Simulation summary

Compound; Space group; Case; Functional; Result; experiment
RbC2O2; C2/m; -; HSE06+BSE; Eb (lowest direct exciton) 3.191 eV; -
antiperovskite Sr3PbO; -; -2% biaxial strain in the (110) plane; r²SCAN; atomic volume 26.7 Å3/atom; unstrained Sr3PbO (Pm-3m): volume = 27.32 Å³/atom (diffraction)